When SnGeSe2 (Pm) (-0.75% uniaxial strain along [010]) is calculated with rev-vdW-DF2, the calculated band gap is 0.52 eV.
When tetragonal WCrMo (P-4m2, no. 115) is calculated with PBEsol, the calculated band gap is 0.00 eV.
We ran MS0 on trigonal AlSBr (P3m1, no. 156) and found that its calculated band gap is 3.22 eV.
When trigonal PdKCsSi2 (P3m1, no. 156) (lattice parameters set to CsRbPdSi2 values) is calculated with HSE06, the calculated band gap is 0.98 eV.
When gamma''-Ni3Nb (+2% axial strain along [001] at fixed cross-section) is calculated with PBEsol, the calculated band gap is 0.00 eV.
When spinel Ti2ZnO4 (+1% isotropic strain within the (111) plane) is calculated with GFN1-xTB (tight binding), the calculated band gap is 0.00 eV.
Measurements on ScCuS2 (P3m1) find a band gap of 2.05 eV (powder, diffuse reflection spectroscopy). We ran HSE06 on tetragonal ScCuS2 (I-42d, no. 122) and found that its calculated band gap is 2.21 eV.
As measured, H4MnAs3NS6 (R3) has a band gap of 2.08 eV (optical absorption edge). When rhombohedral H4MnAs3NS6 (R3, no. 146) is calculated with HSE06, the calculated band gap is 2.97 eV.